Simulation summary

Crystal  Symmetry  System  Functional  Remark  Result  experimental value
hexagonal tungsten molybdenum nitride W$_{4}$MoN$_{5}$  P$\bar{6}$m2  uniaxial [0001] strain of +1%  r²SCAN  -  ⟨ε$_{⊥}$⟩ -0.269 %  -
rhombohedral magnesium germanium nitride  R$\bar{3}$m  -  MACE-MPA-0+D3(BJ) (machine-learned potential)  -  formation energy -0.57 eV per atom  -
Ga2TeSe  P3m1  +0.8% uniaxial strain along [11-20]  HSE06@PBE  -  computed smallest direct gap 0.488 eV  GaTe0.5Se0.5 (alloy, monoclinic, C2/m): band gap = 1.8 eV (nanostructure, photoluminescence)
monoclinic nickel indium antimonide Ni$_{2}$InSb  P2$_{1}$  pressurized to 3 GPa  LDA  -  computed VBM–CBM gap 0.00 eV  -
Tl2PbSe3  P-1  on the lattice of Tl2SnSe3  rSCAN  -  D(E) averaged from about 0.4 eV below to about 0.4 eV above E$_{F}$ 0.338 states/eV per atom  -
fluorite-type PtAl2  Fm-3m  -  PBEsol  -  formation energy -0.88 eV per atom  formation enthalpy = -252 kJ/mol (quoted from the de Boer and Pretorius compilations)
InSe  -  sheet  PET-MAD-S 1.6 (machine-learned potential)  -  mean in-plane stiffness (2D Young's modulus) 49.91 N/m  -
Cd2HgS3  Imm2  -  HSE06@PBE  -  computed smallest direct gap 1.457 eV  -
cubic Cu-Hf compound CuHf  Pm$\bar{3}$m  -  r²SCAN  doubtful: it includes the strain energy of another functional's geometry  formation energy -0.07 eV per atom  -
SiGe7  Cm  -  r²SCAN  -  shortest Ge–neighbor distance in the first coordination shell 2.407 Å; distance from Ge to its farthest first-shell neighbor 2.469 Å  -
WC-type TaC  P-6m2  -  LDA  -  volume 11.1 A^3/atom  TaC (Fm-3m): volume = 11.04 Å³/atom (diffraction)
monoclinic TaSbO$_{5}$  P2/m  +2.4% biaxial strain in (001), no Poisson relaxation  PBE  -  avg. NN distance r$_{NN}$ 1.974 Å; shortest O–neighbor distance in the first coordination shell 1.921 Å; distance from O to its farthest first-shell neighbor 2.257 Å  -
monoclinic Cu$_{3}$BrI$_{2}$  Cc  -  PET-MAD-S 1.6 (machine-learned potential)  -  bulk elastic modulus 48 GPa  -
C  Fd-3m  -1.5% uniaxial strain along [110]  PBE0@PBE  -  computed smallest direct gap 7.327 eV  unstrained C (diamond, Fd-3m): smallest direct gap = 7.5 eV (approximate)
tetragonal Fe-Co-Pt compound Fe$_{2}$Co$_{2}$Pt$_{3}$  I4mm  -  PET-OMat-S (machine-learned potential)  -  single-crystal elastic constant C44 96.70 GPa  -
La3Pb  Pm-3m  -  r²SCAN  doubtful  average v$_{F}$ 3.211 10⁵ m/s  -
rhombohedral Fe-Pt-Ni compound Fe$_{3}$PtNi$_{4}$  R$\bar{3}$m  biaxial ε$_{∥}$ = +2.25%, (0001) plane  PBE  -  computed VBM–CBM gap 0.00 eV  -
rhombohedral scandium indium oxide ScInO$_{3}$  R3c  -  MACE-MPA-0 (machine-learned potential)  -  formation energy -2.68 eV per atom  -
cubic perovskite cesium lead iodide  -  -  PBE  -  bulk elastic modulus 15 GPa  CsPbI3 (orthorhombic Pnma): bulk modulus = 27.7 GPa (298 K, synchrotron XRD)
monoclinic SnGeSi$_{10}$  Cm  biaxial ε$_{∥}$ = -3%, (100) plane  r²SCAN  -  distance from Sn to its farthest first-shell neighbor 2.531 Å; ε$_{⊥}$ (normal to the (100) plane) 1.322 %  -
rhombohedral manganese cobalt titanium oxide MnCoTi$_{2}$O$_{6}$  R3  -  PET-OMat-S (machine-learned potential)  not the ground state  single-crystal elastic constant C44 54.87 GPa; Poisson's ratio from the Hill-averaged bulk and shear moduli 0.321; speed of sound (longitudinal, polycrystalline) 7.291 km s⁻¹; polycrystalline shear wave velocity 3.747 km s⁻¹; Debye temperature from elastic constants 563.6 K  -
6H-silicon carbide  P6$_{3}$mc  P63mc (form 1) before relaxation  RPBE  doubtful: it includes the strain energy of another functional's geometry  relative energy vs. the P3m1 polymorph -0.47 meV atom⁻¹  -
Cd5ZnO6  P-3m1  +4.5% biaxial strain in the (0001) plane  r2SCAN+D3(BJ)  doubtful: so small a gap may close between the k-points  computed VBM–CBM gap 0.04 eV  Cd5ZnO6 (alloy, Fm-3m): optical gap = 2.88 eV (film, optical absorption)
cubic BaTiO3  Pm-3m  -0.5% uniaxial strain along [110]  PBEsol  without LO-TO splitting  ω$_{max}$(Γ) 472 1/cm  unstrained BaTiO3 (P4mm): highest zone-centre phonon = 519 cm⁻¹ (polycrystal, Raman)